First-principles data

| Formula | Space group | experimental value | Theory | Remark | Result |
|---|---|---|---|---|---|
| CrMo2F9 | Cmcm | - | r2SCAN+U | - | max. atomic moment 2.41 μB; net magnetization 0.00 T; E(lowest non-FM order) − E(FM) -13 meV per magnetic atom |
| YMnGeO5 | C2/c | - | r2SCAN meta-GGA | - | max. atomic moment 3.17 μB; net magnetization 0.00 T; E(lowest non-FM order) − E(FM) -6 meV per magnetic atom |
| tetragonal V2O(PO4) | - | V2O(PO4) (C2/c): ordered moment = 1.4 μB (single crystal, for V, 4 K, single-crystal neutron diffraction); VP0.5O2.5 (alloy, C2/c): saturation moment per atom = 0.0775 μB (2 K, magnetisation) | r2SCAN+U | - | max. atomic moment 1.92 μB; net magnetization 0.65 T; Fermi-level spin polarization magnitude 100 %; E(lowest non-FM order) − E(FM) 12.6 meV per magnetic atom |
| Lu12VMo4ReFe18 | P-3m1 | - | r2SCAN meta-GGA | - | max. atomic moment 2.50 μB; net magnetization 0.00 T; Fermi-level spin polarization magnitude 0.00 % |
| Ba3B2 | I4/mmm | - | r2SCAN meta-GGA | the magnetic order is undecided | max. atomic moment 0.07 μB; net magnetization 0.01 T; Fermi-level spin polarization magnitude 51 % |
| AlVO(BO3) | Pnma | - | r2SCAN+U | - | max. atomic moment 2.13 μB; net magnetization 0.00 T; E(lowest non-FM order) − E(FM) -123 meV per magnetic atom |
| Pb2RuO4 | P42/mbc | - | r2SCAN meta-GGA | - | max. atomic moment 1.10 μB; net magnetization 0.00 T; E(lowest non-FM order) − E(FM) -45 meV per magnetic atom |
| LaCu2O4 | C2/c | - | HSE06 hybrid DFT | the magnetic order is undecided | max. atomic moment 0.71 μB; net magnetization 0.00 T; E(lowest non-FM order) − E(FM) -1 meV per magnetic atom |
| Gd2CrTiO6 | P21/c | - | r2SCAN+U | the magnetic order is undecided | max. atomic moment 6.84 μB; net magnetization 1.01 T; E(lowest non-FM order) − E(FM) -19.2 meV per magnetic atom |
| Al2RuVO6 | P1 | - | r2SCAN+U | - | max. atomic moment 1.47 μB; net magnetization 0.13 T; Fermi-level spin polarization magnitude 100 %; E(lowest non-FM order) − E(FM) 10 meV per magnetic atom |
| AgGaSiO5 | P4/nmm | - | r2SCAN meta-GGA | the magnetic order is undecided | max. atomic moment 0.53 μB; net magnetization 0.25 T; Fermi-level spin polarization magnitude 99 %; E(lowest non-FM order) − E(FM) 3 meV per magnetic atom |
| NaNi3Te2O12 | P-3 | - | r2SCAN meta-GGA | the magnetic order is undecided | max. atomic moment 1.85 μB; net magnetization 0.18 T; Fermi-level spin polarization magnitude 100 %; E(lowest non-FM order) − E(FM) 2 meV per magnetic atom |
| Ti4Fe8Sn3Sb | Pm-3m | - | r2SCAN meta-GGA | - | max. atomic moment 2.07 μB; net magnetization 0.00 T; Fermi-level spin polarization magnitude 0.00 % |
| VMo2N4 | Pnnm | - | r2SCAN meta-GGA | - | max. atomic moment 0.75 μB; net magnetization 0.00 T; Fermi-level spin polarization magnitude 0.00 %; E(lowest non-FM order) − E(FM) -71 meV per magnetic atom |
| MoFe3Al8 | P4/mmm | - | r2SCAN meta-GGA | - | max. atomic moment 1.07 μB; net magnetization 0.00 T; Fermi-level spin polarization magnitude 0.00 %; E(lowest non-FM order) − E(FM) -15 meV per magnetic atom |
| Mn3CoP3 | Pnma | - | r2SCAN+rVV10 | - | max. atomic moment 3.03 μB; net magnetization 0.00 T; Fermi-level spin polarization magnitude 0.00 %; E(lowest non-FM order) − E(FM) -75 meV per magnetic atom |